monoclinic C3 S1 Se2 Y6 (C2/m), at 1.5 GPa by HSE → V/N 19.4 Å³ per atom
Sr4Se2BrCl3 (Cm) by r²SCAN → a 19.41 angstrom, b 4.523 angstrom, cell parameter along the c axis 7.838 angstrom, mass per unit volume 3.664 g cm⁻³, mean NN distance 2.963 angstrom, conventional unit-cell parameter β 113.8 deg
monoclinic F4 La1 Te4 Y3 (P2/m) by PET-MAD-S 1.6 (machine-learned potential) → K_0 62 GPa
orthorhombic Au1 Br2 Cl2 K2 (Cmmm), -1% biaxial strain in the (001) plane by r²SCAN → softest optical mode frequency at q = 0 (negative if unstable) 48.51 cm-1
BaPb2SnTe4 (P2/m) by r²SCAN (remark: doubtful) → m_e* 0.15 m_e
trigonal C3 Cr1 Si1 Ta1 (P3m1), on the lattice of TaMoSiC3 by r²SCAN (remark: without LO-TO splitting) → top zone-centre optical mode 738 cm-1
rhombohedral Ta2 V2 W3 (R-3m) by r²SCAN → 300 K lattice-scattering resistivity in the basal plane 12.04 micro-ohm cm, c-axis ρ_e-ph at 300 K 12.79 micro-ohm cm, λ 0.563, electron mean free path at 300 K 5.814 nm
trigonal Be2 P2 Sr1 (P-3m1) by r²SCAN → a 3.816 angstrom, cell parameter along the c axis 6.921 angstrom, mass per unit volume 3.188 g cm⁻³, mean NN distance 2.386 angstrom
Y2S2Se (Immm) by GGA-PBEsol → orientationally averaged refractive index in the long-wavelength limit 2.568
D022 TaNi3 (I4/mmm) by EAM (force field) → softest optical mode frequency at q = 0 (negative if unstable) 168.9 cm-1
alpha-NSe by HSE12s → calculated VBM–CBM gap 2.75 eV
tetragonal Br4 In1 Na1 (I-4) by r²SCAN → softest optical mode frequency at q = 0 (negative if unstable) 31.24 cm-1, ε_∞ (isotropic average) 2.652, orientationally averaged refractive index in the long-wavelength limit 1.628, birefringence Δn (n_e − n_o) -0.024
trigonal B4 In2 P3 Sb3 (P3m1) by HSE → calculated VBM–CBM gap 0.33 eV
tetragonal Hf2 V1 (P4/nmm) by PET-OMat-S (machine-learned potential) → frequency of the highest optical mode at Γ in the computed cell 257.1 cm-1
scheelite-type BaMoO4 (I41/a) by vdW-DF3-opt1 → V/N 16.3 Å³ per atom; vs measured: volume 16.67 Å³/atom (298 K, diffraction)
monoclinic Cu3 Ga2 In1 Te6 (Cm) by GGA-PBEsol → ΔE_f -0.18 eV per atom
monoclinic Ba2 O3 Zn1 (C2/c) by r²SCAN → ΔE_f -2.46 eV per atom
L10 CdPt by r²SCAN → V/N 17.0 Å³ per atom
cubic Al1 Ge1 Ni1 (F-43m), at 8 GPa by GGA-PBEsol (remark: without LO-TO splitting) → top zone-centre optical mode 324 cm-1
rhombohedral Cl6 Cs1 Na2 Rh1 (R-3), at 4 GPa by GGA-PBEsol (remark: without LO-TO splitting) → top zone-centre optical mode 344 cm-1
monoclinic LaNbO4 by GGA-PBEsol → V/N 13.6 Å³ per atom; vs measured: volume 13.95 Å³/atom (diffraction)
rhombohedral Ge1 S1 Se1 Sn1 (R-3m) by HSE → V/N 23.3 Å³ per atom
monoclinic S6 Sn2 Zr1 (C2/m) by rVV10 → V/N 23.6 Å³ per atom
monoclinic I6 Mg1 Pb2 (C2/m) by rVV10 → softest optical mode frequency at q = 0 (negative if unstable) 13.40 cm-1
tetragonal La2 Mn1 O4 (I4/mmm) by GGA-PBEsol (remark: not the ground state) → elastic tensor component C13 100.4 GPa, elastic tensor component C33 184.2 GPa, elastic tensor component C44 49.34 GPa, largest on-site spin moment 3.054 μ_B, Hill-averaged Poisson ratio 0.297, longitudinal sound speed in the polycrystalline material 5.542 km/s
A15 Mo3Sn (Pm-3n), -1% biaxial strain in the (001) plane by HSE → V/N 16.0 Å³ per atom
Al3BP3As (Pmm2) by r²SCAN (remark: doubtful) → m_e* 0.32 m_e
h-MgO (P63/mmc), +1.5% biaxial strain in the (11-20) plane by r²SCAN → total energy per atom referenced to zero strain 2.948 meV atom⁻¹, mean in-plane stress σ_∥ (positive = tensile) 3.057 GPa
Mg2HfTiN4 (P2/m) by MN15-L → calculated VBM–CBM gap 1.15 eV
rhombohedral Cd1 Cl6 In2 Pb1 (R3) by GGA-PBEsol → K_0 24 GPa
tetragonal K1 Sb1 Te2 (P4mm) by BEEF-vdW → V/N 41.1 Å³ per atom
NbFePtPd (I-4m2), on the lattice of VFePtPd by r²SCAN → softest optical mode frequency at q = 0 (negative if unstable) 152.8 cm-1